Calculated properties

Within DFT-r2SCAN, NbAsP [C2/m] is found to have a volume per atom of 17.2 Å3/atom.

Si3C [P-3m1, trigonal] (under uniaxial strain of +3% in the [11-20] direction) was studied in DFT-HSE06, where its volume per atom equals 14.9 Å3/atom.

Measurements on unstrained Sr2In2O5 (Ima2) find a volume of 15.46 Å³/atom (diffraction). brownmillerite Sr2In2O5 [Ima2] (-0.8% uniaxial strain along [100]) was studied in SG4, where its volume per atom equals 15.5 Å3/atom.

Within PET-OMat-S (machine-learned potential), Rh3Zn2Sb [P-3m1] (+3% uniaxial strain along [11-20]) is found to have a volume per atom of 15.1 Å3/atom.

Experimentally, unstrained InAs (F-43m) has a volume of 27.79 Å³/atom (diffraction). Within DFT-HSE06, wurtzite indium monoarsenide (under uniaxial strain of -1.6% in the [0001] direction) is found to have a volume per atom of 28.2 Å3/atom.

SnVZr [P4/nmm, tetragonal] was studied in DFT-PBEsol, where its volume per atom equals 19.0 Å3/atom.

NiSrSeO6 [P312, trigonal] (at 2 GPa) was studied in revTPSS, where its volume per atom equals 12.3 Å3/atom.

GeTiO4 [C222_1, orthorhombic] was studied in SevenNet-l3i5 (machine-learned potential), where its volume per atom equals 21.6 Å3/atom.

GeH2 [P43212] was studied in rVV10, where its volume per atom equals 13.1 Å3/atom.

Within DFT-r2SCAN, ordered Mg0.5Hg0.5Te [P-4m2, tetragonal] is found to have a volume per atom of 34.6 Å3/atom.

Li2InBr3 [P-4m2] (at 4 GPa) was studied in DFT-r2SCAN, where its volume per atom equals 23.8 Å3/atom.

SnNi6Sb [P-6m2, hexagonal] was studied in DFT-HSE06, where its volume per atom equals 12.5 Å3/atom.

In2CuAuTe4 [I-4, tetragonal] was studied in DFT-PBEsol, where its volume per atom equals 31.0 Å3/atom.

Within SevenNet-l3i5 (machine-learned potential), PtCu3Mo4 [Fmm2, orthorhombic] is found to have a volume per atom of 14.2 Å3/atom.

AlCuPt2Co2 [P4mm, tetragonal] was studied in OFR2, where its volume per atom equals 12.7 Å3/atom.

Within DFT-r2SCAN, AgNaH3 [I4/mmm, tetragonal] is found to have a volume per atom of 10.4 Å3/atom.